## SnGe9Si2 (space group P-4m2), substitutional Sb on the Sn site, site fraction 1/4
r²SCAN results
calculated widest gap near the Fermi level: 0.360 eV
calculated gap between filled and empty levels: 0.000 eV

## InGa4P2As3 (space group I-4m2), Al substituting for Ga (next to 4 As), 1 in 20
r²SCAN results
calculated widest gap near the Fermi level: 1.144 eV
calculated gap between filled and empty levels: 1.144 eV

## CsBiSTe (space group R3m), neutral S vacancy, 28 atoms/cell
DFT-LDA results
calculated widest gap near the Fermi level: 0.803 eV
calculated gap between filled and empty levels: 0.568 eV

## skippenite (Bi2Se2Te) (space group R-3m)
DFT-LDA results
calculated widest gap near the Fermi level: 0.627 eV
calculated gap between filled and empty levels: 0.627 eV
lab value: Bi2Se2Te (alloy, R-3m): band gap 0.25 eV (ARPES at 10-80 K)

## SrHOBr (space group P63mc), substitutional Cl on the O site, site fraction 1/8
r2SCAN+D3(BJ) results
calculated widest gap near the Fermi level: 2.581 eV
calculated gap between filled and empty levels: 2.581 eV

## FeB2O4 (space group C2/c), substitutional Al on the Fe site, site fraction 1/4
HSE results
remark: not the ground state
calculated widest gap near the Fermi level: 2.262 eV
calculated gap between filled and empty levels: 2.262 eV
net spin moment of the cell: 11 μB
largest spin moment on one atom: 3.378 μB

## Ba2CdPoO6 (space group Fm-3m), substitutional I on the Po site, site fraction 1/4
DFT-LDA results
calculated widest gap near the Fermi level: 0.682 eV
calculated gap between filled and empty levels: 0.000 eV

## Ca-Mn-Bi compound CaMn2Bi2 (space group P-3m1)
HSE results
calculated widest gap near the Fermi level: 0.929 eV
calculated gap between filled and empty levels: 0.929 eV
largest spin moment on one atom: 4.590 μB
lab value: ordered moment 3.85 μB (trigonal CaAl2Si2-type, for Mn, neutron diffraction)

## Sc2CdSnO6 (scandium cadmium tin oxide) (space group R3), neutral Cd vacancy, 40 atoms/cell
GGA-PBEsol results
calculated widest gap near the Fermi level: 2.789 eV
calculated gap between filled and empty levels: 0.000 eV

## GaAlNSb (space group Cc), substitutional As on the N site, site fraction 1/8
HSE results
calculated widest gap near the Fermi level: 0.945 eV
calculated gap between filled and empty levels: 0.945 eV

## La2S2Po (space group P-3m1), substitutional Bi on the Po site, site fraction 1/6
r2SCAN0 results
remark: doubtful: a hybrid seldom loses a moment, so this one has probably kept a false state from its start
calculated widest gap near the Fermi level: 1.910 eV
calculated gap between filled and empty levels: 0.000 eV
net spin moment of the cell: 0.000 μB
largest spin moment on one atom: 0.000 μB

## YAlO3 (space group Pnma), Co substituting for Al, 1 in 8
HISS results
calculated widest gap near the Fermi level: 4.168 eV
calculated gap between filled and empty levels: 4.168 eV
net spin moment of the cell: 4 μB
largest spin moment on one atom: 3.229 μB

## Ca2AgO6I (space group R3), substitutional Pd on the Ag site, site fraction 1/4
GGA-PBEsol results
calculated widest gap near the Fermi level: 0.469 eV
calculated gap between filled and empty levels: 0.000 eV

## Gd3YO6 (gadolinium yttrium oxide) (space group R-3), substitutional Ti on the Y site (site 2 of 2), site fraction 1/4
GGA-PBEsol results
calculated widest gap near the Fermi level: 3.077 eV
calculated gap between filled and empty levels: 0.082 eV

## Mg3V2O8 (space group Cmce)
Hartree-Fock results
calculated widest gap near the Fermi level: 14.52 eV
calculated gap between filled and empty levels: 14.52 eV
lab value: optical gap 3.85 eV (fundamental absorption boundary, optical absorption)

## SrHI (space group P4/nmm)
HSE03+SOC results
calculated widest gap near the Fermi level: 3.949 eV
calculated gap between filled and empty levels: 3.949 eV

## ordered Cs0.5Rb0.5C (space group Pnma), neutral antisite Cs on the Rb sublattice, 32 atoms/cell
HSE results
calculated widest gap near the Fermi level: 4.569 eV
calculated gap between filled and empty levels: 4.569 eV

## Al7P2As5 (space group Cm), neutral As vacancy (site 4 of 5), 42 atoms/cell
DD-RSH-CAM results
calculated widest gap near the Fermi level: 0.924 eV
calculated gap between filled and empty levels: 0.615 eV
net spin moment of the cell: 1 μB
largest spin moment on one atom: 0.098 μB

## Al2B4N5As (space group R3), neutral B self-interstitial, 48 atoms/cell
HSE03 results
calculated widest gap near the Fermi level: 1.252 eV
calculated gap between filled and empty levels: 0.931 eV
net spin moment of the cell: 1 μB
largest spin moment on one atom: 0.135 μB

## Ag2ZnSiO4 (space group Pc)
AK13 results
calculated widest gap near the Fermi level: 1.857 eV
calculated gap between filled and empty levels: 1.857 eV

## Na5MoNO4 (space group Cmcm), S substituting for N, 1 in 4
RS-DDH results
calculated widest gap near the Fermi level: 3.379 eV
calculated gap between filled and empty levels: 3.379 eV
net spin moment of the cell: 1 μB

## kesterite copper zinc germanium sulfide
r2SCAN+D3(BJ) results
calculated widest gap near the Fermi level: 1.018 eV
calculated gap between filled and empty levels: 1.018 eV
lab value: optical gap 1.85 eV (kesterite, powder, 298 K, direct-transition Tauc plot, synthesized with 5% sulfur excess, diffuse reflectance)

## yttrium(III) telluride (space group Fddd)
HSE12s results
calculated widest gap near the Fermi level: 1.269 eV
calculated gap between filled and empty levels: 1.269 eV

## anatase titanium dioxide (space group I41/amd), substitutional Se on the O site, site fraction 1/20
GGA-PBEsol results
calculated widest gap near the Fermi level: 0.939 eV
calculated gap between filled and empty levels: 0.939 eV
lab value: undoped TiO2 (anatase, I41/amd): band gap 3.2 eV